hybrid DFT (HSE06) predicts that CsCaP (space group P4/nmm) (-1% biaxial strain in the (001) plane) has a theoretical bandgap energy of 2.5 eV.

hybrid DFT (HSE06) gives Ga₃P₂Sb (space group I4̄m2) a theoretical bandgap energy of 1.2 eV. As measured, Ga3P2Sb (alloy, F-43m) has a band gap of 1.65 eV (film).

DD-RSH-CAM gives RbLiCdO₂ (space group P3m1) a theoretical bandgap energy of 3.9 eV.

TASK predicts that MnPtBr₆ (space group R3̄) has a theoretical bandgap energy of 1.4 eV.

DFT (r2SCAN) gives YAlSi₂O₇ (space group C2) a theoretical bandgap energy of 5.6 eV.

B3PW91 gives monoclinic BaCO3 (space group P21/m) a theoretical bandgap energy of 6.6 eV.

HSE06+D3(BJ) gives Y₃BiSe₄F₄ (space group P3m1) a theoretical bandgap energy of 2.5 eV.

r²SCAN+rVV10 predicts that In₂PbGeTe₂ (space group Cm) has a theoretical bandgap energy of 0.0 eV.

DFT (r2SCAN) gives HfMoS₃Te (space group P3m1) (+0.8% biaxial strain in the (0001) plane) a theoretical bandgap energy of 0.0 eV.

DFT (LDA) gives Cd₃HgSTe₃ (space group P3m1) (-0.5% uniaxial strain along [11-20]) a theoretical bandgap energy of 0.0 eV.

DFT-PBEsol gives KAlTe2 (space group I4/mcm) a theoretical bandgap energy of 1.6 eV.

hybrid DFT (HSE06) gives Cs4SeTe (space group R-3m) a theoretical bandgap energy of 2.5 eV.

hybrid DFT (HSE06) gives CuS (space group P6₃mc) (+1.2% biaxial strain in the (0001) plane) a theoretical bandgap energy of 0.0 eV.

PBEsol0 gives Cs4Cu3AgPo4 (space group I-42m) a theoretical bandgap energy of 1.5 eV.

SCAN gives BaC₂ (space group C2/c) a theoretical bandgap energy of 2.6 eV.

hybrid DFT (HSE06) gives Ba₂AlGa₃O₈ (space group P1) a theoretical bandgap energy of 5.2 eV.

DFT-PBEsol gives CsScS₂ (space group P6₃/mmc) (-4.5% uniaxial strain along [1-100], other dimensions held) a theoretical bandgap energy of 1.2 eV.

hybrid DFT (HSE06) gives Y₄PAsBi₂ (space group P2/m) (on the lattice of Sc4PAsBi2) a theoretical bandgap energy of 0.0 eV.

HSEsol predicts that MgAg₂SiSe₄ (space group Pmn2₁) has a theoretical bandgap energy of 1.9 eV.

DFT-PBEsol gives MgCd₃As₈ (space group C222) a theoretical bandgap energy of 0.5 eV.

HSE12 predicts that MgSe (space group R3m) has a theoretical bandgap energy of 4.0 eV. As measured, MgSe (zinc blende, F-43m) has a band gap of 4.05 eV (300 K).

DFT (LDA) gives L11 PtCu (space group R3̄m) (at 3 GPa) a theoretical bandgap energy of 0.0 eV.

evGW0@r²SCAN gives Li₃ReO₄ (space group I4̄2m) (at 10 GPa) a theoretical bandgap energy of 2.3 eV.

hybrid DFT (HSE06) predicts that In₂Te (space group P3̄m1) has a theoretical bandgap energy of 0.0 eV.

hybrid DFT (HSE06) gives Zr₅Mo (space group C2/m) (+2.4% biaxial strain in the (001) plane, other dimensions held) a theoretical bandgap energy of 0.0 eV.

DD-RSH-CAM gives SnO (space group Pmn2₁) a theoretical bandgap energy of 2.4 eV. In experiments on SnO (P4/nmm), the band gap is 0.7 eV (indirect, approximate).

TM predicts that Be5Se2Te3 (space group I-4m2) has a theoretical bandgap energy of 1.9 eV.

DD-r²SCANH predicts that ZnTlAlSe₃Te (space group P1) has a theoretical bandgap energy of 1.6 eV.

optB88-vdW predicts that Ga₃AlN₂P₂ (space group P3m1) has a theoretical bandgap energy of 0.0 eV.

PBEsol+D3(BJ) predicts that CdSnZn2Te4 (space group I-4) (+1.5% uniaxial strain along [001]) has a theoretical bandgap energy of 0.4 eV.

hybrid DFT (HSE06) predicts that AlInN₂ (space group Pmc2₁) has a theoretical bandgap energy of 2.5 eV. As measured, Al0.5In0.5N (alloy, wurtzite, P63mc) has an optical gap of 2.56 eV (film, sputtered on sapphire, degenerate n-type 10^20-10^21 cm-3, Burstein-Moss shifted).

AM05 predicts that Co₃Ga₂Al (space group P4/mmm) has a theoretical bandgap energy of 0.0 eV.